Calculated properties

NiAu3In in No. 107 / PBEsol+DMFT / largest lasting moment of a d shell in the paramagnet: 0.343 μB / largest instantaneous moment of a d shell: 1.007 μB / mass enhancement of the quasiparticles: 1.788
Mg2ZrSnN4 in No. 10 / DFT-PBEsol / mean electron effective mass: 0.47 m_e
NbP in Pnma / DFT-r2SCAN / formation energy: -0.8 eV/atom
CaInBr3 in R3m / PET-OMAD-S (machine-learned potential) (remark: without LO-TO splitting) / highest zone-center phonon frequency: 204 cm-1
Ni3Ag2In in C2 / DFT-PBEsol / volume: 14 Å³/atom
Sn2ZnCdTe4 in No. 156, -1% biaxial strain in the (0001) plane / rev-vdW-DF2 / energy relative to the unstrained cell: 1.348 meV/atom / mean in-plane stress, positive in tension: -0.567 GPa
C10H11NTe in No. 2, at 1 GPa / r²SCAN+D4+SOC / mean electron effective mass: 1.96 m_e
Cd5ZnS3Te3 in No. 8 / DFT-r2SCAN / mean electron effective mass: 0.12 m_e
SC16 gallium(III) arsenide / optPBE-vdW / volume: 22 Å³/atom; vs experiment: GaAs (F-43m): volume = 22.59 Å³/atom (diffraction)
Cu2CdSiTe4 in No. 5 / B3PW91 (remark: doubtful: it includes the strain energy of another functional's geometry) / energy relative to the I-42m order: 16.76 meV/atom
Ba2NbMoO6 in No. 225 / DFT-r2SCAN (remark: not the ground state) / net magnetic moment: 0.3 μB/atom
CsCl-type indium monotelluride, at 3 GPa / DFT (LDA) / density of states within about 0.2 eV of the Fermi level: 0.622 states/eV per atom / mean Fermi velocity: 8.366 10⁵ m/s
W2Nb2CN in No. 156 / RPA@r²SCAN / formation energy: -0.3 eV/atom
Hf2V2C3 in No. 12 / DFT-PBEsol / formation energy: -0.8 eV/atom
carbon ditelluride in No. 60, at 2 GPa / r²SCAN+D3(BJ) / longest distance from C to its first shell of neighbours: 1.907 Å / change in volume: -19.87 %
InAg2SnBi in C2/m / MACE-MPA-0 (machine-learned potential) / volume: 26 Å³/atom